First-principles data

According to HSE06, Ti3MgN2 (P63/mmc) has a computed band gap Eg of 0.00 eV.
At the mBJ level, B3PAsSb (Imm2) (at 6 GPa) shows a computed band gap Eg of 1.07 eV.
At the HSE06 level, Ag2VPO6 (C2/m) (+1% biaxial strain in the (010) plane) shows a computed band gap Eg of 3.34 eV.
According to HSE12s, In4P3As (R-3m) has a computed band gap Eg of 0.00 eV.
At the r2SCAN50+SOC level, RbYS2 (P63/mmc) (+1.5% biaxial strain in the (10-10) plane) shows a computed band gap Eg of 5.79 eV. As measured, RbYS2 (R-3m) has a band gap of 4.04 eV (doped, band edge in photoluminescence excitation).
According to HSE06, Ba2MnTeO6 (Fm-3m) (+0.75% biaxial strain in the (001) plane) (remark: not the ground state) has a computed band gap Eg of 2.23 eV.
According to vdW-DF3-opt2, CaIrCoSi2 (I-4m2) has a computed band gap Eg of 0.00 eV.
According to r2SCAN, CoAg7 (I4/mmm) (on the lattice of CoPd7) has a computed band gap Eg of 0.00 eV.
At the HSE06 level, Al2GaSb3 (R3) shows a computed band gap Eg of 1.10 eV.
According to OFR2, PtTe (R3m) has a computed band gap Eg of 0.00 eV. Measurements on PtTe (orthorhombic) find a band gap of 0 eV (a metal, no gap).
According to r2SCAN50, K2SnWO6 (Fm-3m) has a computed band gap Eg of 7.87 eV.
According to HSE06+D3(BJ), SiSeSF5 (Cm) has a computed band gap Eg of 0.00 eV.
At the DD-r2SCANH level, YPbO2Cl (I4mm) (on the lattice of LaPbO2Cl) shows a computed band gap Eg of 4.90 eV.
At the TASK level, alpha-PbO2-type CaCl2 shows a computed band gap Eg of 7.51 eV. Experimentally, CaCl2 (Pnnm) has a band gap of 10.5 eV (single crystal, XPS and quantum yield).
At the r2SCAN+SOC level, ordered Hf2AlSi0.5Ge1.5 (Cm) shows a computed band gap Eg of 0.00 eV.
At the HSE06+D3 level, Al3As3Si3SeS2 (P31m) shows a computed band gap Eg of 1.85 eV.